DFT results

1. CaAu6Zn6 (P6/mmm), neutral zinc vacancy defect (VZn), 39 atoms/cell: HSE12 electronic density of states near the Fermi level (within about 0.4 eV) 0.278 states/eV per atom
2. ordered Mg0.5Hg0.5S (Pmc2_1), neutral sulfur vacancy defect (VS) (site 2 of 2), relative to the pure elements, supercell of 32 atoms: BEEF-vdW (remark: doubtful: it includes the strain energy of another functional's geometry) ΔEf 1.89 eV
3. ordered GeS0.25Se0.75, gallium atom occupying a germanium lattice site (GaGe) (site 3 of 4) in a sheet, on 1 of 16 sublattice sites: DFT-LDA (remark: doubtful) net spin magnetisation per cell 0.403 μB, maximum local spin moment 0.074 μB
4. gallium selenide (P-6m2): HSE06 hybrid DFT calculated largest spacing between adjacent energy levels near the Fermi level 1.345 eV, calculated HOMO-LUMO gap 1.345 eV [measured: band gap = 2.0 eV (300 K)]
5. KLiRhF6 (P312): TASK maximum local spin moment 0.777 μB
6. Ca2CdAsBi(100) surface (Cmc2_1), 8.9 Å slab: HISS+SOC ionisation energy 3.82 eV
7. Co5Ge (Cmmm): HSE06 hybrid DFT electronic density of states near the Fermi level (within about 0.4 eV) 0.335 states/eV per atom, spin polarisation near the Fermi level -28.66 %, maximum local spin moment 1.850 μB
8. Ba5Mg4Au4 (P-1), lead atom occupying a magnesium lattice site (PbMg), on 1 of 8 sublattice sites: DFT (PBEsol) electronic density of states near the Fermi level (within about 0.4 eV) 0.683 states/eV per atom
9. TiPd3Zn2(110) surface (P4/mmm), 8.1 Å slab: AM05 (remark: doubtful: it includes the strain energy of another functional's geometry) surface energy per unit area 1.94 J/m²
10. MgSc2Co(110) surface (P4/mmm), 8.8 Å slab: HISS WF 3.55 eV
11. HfZrIr4 (F-43m): MACE-MPA-0 (machine-learned potential) formation energy -0.68 eV atom⁻¹
12. HfZrSn (P31m), titanium atom occupying a hafnium lattice site (TiHf), on 1 of 9 sublattice sites: r2SCAN meta-GGA length of lattice vector a 7.710 Å, lattice parameter c 3.913 Å, average bond length at the dopant site (4 nearest neighbors) 2.780 Å, change in cell volume per atom -0.794 %
13. Rb2VAs2 (Ibam), Ta substituting for V, 1 in 6: DFT (PBEsol) (remark: doubtful: it relaxed to a cell whose proportions differ from the given one's by over 8%) net spin magnetisation per cell 6 μB, maximum local spin moment 1.325 μB
14. Hf4Zr2VSb2 (Amm2): OFR2 electronic density of states near the Fermi level (within about 0.4 eV) 0.805 states/eV per atom, energy relative to the composition-weighted average of Zr6VSb2 and Hf6VSb2 in their P-62m forms 24.89 meV/atom
15. K3LaBr6 (R-3), sodium atom occupying a potassium lattice site (NaK) (site 1 of 2), on 1 of 12 sublattice sites: DFT (PBEsol) substitution energy E_sub 0.51 eV
16. Y4Ir2Pd (R-3m): TM electronic density of states near the Fermi level (within about 0.4 eV) 0.522 states/eV per atom
17. In3Al2PSb4 (Cm): DFT (PBEsol) transverse wave speed cT in a polycrystalline solid 2.239 km s⁻¹, elastic Debye temperature θD 238.8 K
18. MgPt7Ge2Bi2 (Fmmm), aluminum atom occupying a germanium lattice site (AlGe), on 1 of 4 sublattice sites: SG4 (remark: doubtful: it includes the strain energy of another functional's geometry) substitution energy E_sub 0.10 eV
19. GaAl3BAs5 (R3m): HSE06 hybrid DFT length of lattice vector a 3.898 Å, lattice parameter c 48.07 Å, crystallographic density Dx 4.221 g/cc, mean distance to the closest neighbouring atom 2.338 Å, smallest interatomic separation 2.063 Å
20. Sr2PdAg3Sb4 (P-4m2), neutral palladium vacancy defect (VPd), 40 atoms/cell: HSE06 hybrid DFT electronic density of states near the Fermi level (within about 0.4 eV) 0.334 states/eV per atom
21. Tl4ZrTe4 (C2/m): HSE06 hybrid DFT calculated direct band gap 0.895 eV
22. barium metatantalate(110) surface (C2/m), 14.3 Å slab: r2SCAN+D3(BJ)-ATM calculated direct band gap 4.703 eV [measured: bulk BaTa2O6 (tetragonal, P4/mbm): band gap = 3.8 eV]
23. ZrTiCu2Si4 (P4mm), neutral silicon interstitial (Si_i), 32 atoms/cell: DFT (PBEsol) electronic density of states near the Fermi level (within about 0.4 eV) 0.241 states/eV per atom
24. ZrIrIn5 (P4/mmm), neutral zirconium vacancy defect (VZr), relative to the pure elements, supercell of 28 atoms: r2SCAN+SOC ΔEf 0.37 eV